DFT results

According to LDA, trigonal Ca2NH [P-3m1, trigonal] has a theoretical energy band gap of 1.60 eV.
At the GGA-PBE level, a (010)-oriented surface of orthorhombic NbW2Mo [Cmm2, orthorhombic] (9.0 Å thin film) shows a theoretical energy band gap of 0.00 eV.
According to GGA-PBE, a (11-20)-oriented surface of trigonal BiYO3 [P3m1, trigonal] (5.6 Å thin film) has a theoretical energy band gap of 2.35 eV. As measured, BiYO3 (defective fluorite-type cubic, Fm-3m) has a smallest direct gap of 3.6 eV (film, spectroscopic ellipsometry and optical transmission).
At the GGA-PBE level, the (0001) surface of AuAg2 [P-3m1] (14.5 Å film) shows a theoretical energy band gap of 0.00 eV.
At the LAK level, a two-dimensional crystal of orthorhombic BN [Fmm2, orthorhombic] (3-layer-thick film) shows a theoretical energy band gap of 4.51 eV. Experimentally, BN (hexagonal, P63/mmc) has a band gap of 5.9 eV (monolayer, 298 K, approximate value).
According to HSE06, tetragonal ordered Hf0.5Ti0.5O2 [I41/a, tetragonal] has a theoretical energy band gap of 4.87 eV. When Hf0.5Ti0.5O2 (orthorhombic, Pbcn) is measured, the optical gap is 3.42 eV (film, annealed, indirect allowed transition, XPS Hf:Ti 0.38:0.62, optical absorption).
According to HSE06@PBE, a (11-20)-oriented surface of trigonal ordered Mg0.5Zn0.5O [P3m1, trigonal] (9.8 Å thin film) has a theoretical energy band gap of 3.86 eV. In experiments on Mg0.5Zn0.5O (alloy), the band gap is 4.5 eV (film, metastable solid solution).
According to HSE06@PBE, a (001)-oriented surface of rutile HfO2 (8.0 Å thin film) has a theoretical energy band gap of 4.77 eV. When bulk HfO2 (monoclinic, P21/c) is measured, the band gap is 5.7 eV.